CrTi4NbN6 [P-3m1], +0.5% uniaxial strain along [0001] by DFT-PBEsol -> a 2.983 angstrom, cell parameter along the c axis 14.59 angstrom, theoretical density 6.208 g/cc, average nearest-neighbor distance 2.094 angstrom, minimum first-shell coordination distance d_min of Cr 2.051 angstrom, longest center-to-vertex distance in the Cr coordination polyhedron 2.051 angstrom
cubic LiAuSb (lithium gold antimonide) [F4̄3m], +3% uniaxial strain along [110], other dimensions held by PET-MAD-S 1.6 (machine-learned potential) -> strain energy E_s 4.316 meV atom⁻¹, longitudinal stress in uniaxial tension (+) or compression (−) 2.088 GPa
TaMo7 [P2/m] by EAM (force field) (remark: without LO-TO splitting) -> highest-frequency Γ mode without LO–TO splitting 282 1/cm
Na6PBi [P-6m2], +1.5% biaxial strain in the (0001) plane by DFT-PBEsol -> atomic volume 27.5 Å^3/atom
orthorhombic WMo₃S₈ (tungsten molybdenum sulfide) [Imm2] by rev-vdW-DF2 -> harmonic average of the effective mass of holes over crystal directions 0.744 m_e
Cu2GaAlO4 [Pc] by DFT-r2SCAN (remark: doubtful: it includes the strain energy of another functional's geometry) -> enthalpy of formation -1.75 eV atom⁻¹
trigonal AgCu intermetallic [P3m1], -2.25% biaxial strain in the (11-20) plane by AM05 -> average DOS within approximately ±0.2 eV of the Fermi level 0.287 states/eV per atom, mean carrier speed at the Fermi energy 11.04 10⁵ m/s
trigonal Sc₂InN₃ (scandium indium nitride) [P3̄m1] by DFT-PBE -> lowest zone-centre optic mode frequency (negative when imaginary) 112.2 1/cm, mean clamped-ion dielectric constant 9.552, long-wavelength index of refraction (isotropic average) 3.091
monoclinic TaNbW₂Se₈ (tantalum niobium tungsten selenide) [Pm] by DFT-PBE -> theoretical E_g 0.00 eV
cubic HgCdSb (mercury cadmium antimonide) [F4̄3m] by PET-OMat-S (machine-learned potential) -> atomic volume 28.2 Å^3/atom
SrAgPO4 [Cmcm], on the lattice of CaAgPO4 by DFT-PBEsol -> harmonic average of the effective mass of holes over crystal directions 1.305 m_e
monoclinic Zr₄S₅Se₃ [Cm] by DFT-PBEsol -> atomic volume 23.6 Å^3/atom
tetragonal PbSn₄S₅ (lead tin sulfide) [I4/mmm], +1.6% biaxial strain in the (001) plane by DFT-PBEsol -> atomic volume 24.7 Å^3/atom
monoclinic Na₆SnWO₈ (sodium tin tungsten oxide) [P2], -1.2% biaxial strain in the (001) plane by PET-MAD-S 1.6 (machine-learned potential) -> strain energy E_s 2.152 meV atom⁻¹, average in-plane stress (σ_xx + σ_yy)/2 (tensile > 0) -2.434 GPa
trigonal GaAlP₂ (gallium aluminum phosphide) [P3m1] by DFT-PBEsol -> lowest zone-centre optic mode frequency (negative when imaginary) 85.66 1/cm, mean clamped-ion dielectric constant 9.460, long-wavelength index of refraction (isotropic average) 3.076
rutile SnO2 [P42/mnm], +0.75% uniaxial strain along [100] by rigid-ion Morse (force field) -> atomic volume 12.0 Å^3/atom; vs experimental value: unstrained SnO2 (P42/mnm): volume = 11.97 Å³/atom (diffraction)
trigonal TiV₂MoN₄ (titanium vanadium molybdenum nitride) [P3̄m1], P-3m1 order with 18% unlike pairs by TPSS -> average DOS within approximately ±0.4 eV of the Fermi level 0.323 states/eV per atom
orthorhombic AgCuO (silver copper oxide) [Cmme], +2.4% uniaxial strain along [001] by DFT-PBE -> a 6.021 angstrom, unit-cell parameter b 7.428 angstrom, cell parameter along the c axis 4.246 angstrom, theoretical density 6.555 g/cc, average nearest-neighbor distance 1.936 angstrom, minimum first-shell coordination distance d_min of Cu 1.829 angstrom
monoclinic Pb₆SSe₂Te₃ [C2/m], +1.2% biaxial strain in the (001) plane by DFT-PBEsol -> atomic volume 30.7 Å^3/atom
ZnS [P3m1] by PET-OMat-S (machine-learned potential) -> atomic volume 20.2 Å^3/atom; vs experimental value: ZnS (16-layer polytype, P63mc): volume = 19.78 Å³/atom (diffraction)
rhombohedral Mg₅Zn₃O₈ (magnesium zinc oxide) [R3m], -1% biaxial strain in the (0001) plane by DFT-PBE -> atomic volume 9.7 Å^3/atom
cubic PbZrO₃ by RPBE (remark: doubtful) -> harmonic average of the effective mass of holes over crystal directions 1.796 m_e
BAs, 2D form by DFT (LDA) -> ionization potential 5.02 eV
orthorhombic In₄P₃Sb [Amm2] by DFT (LDA) -> K_0 63 GPa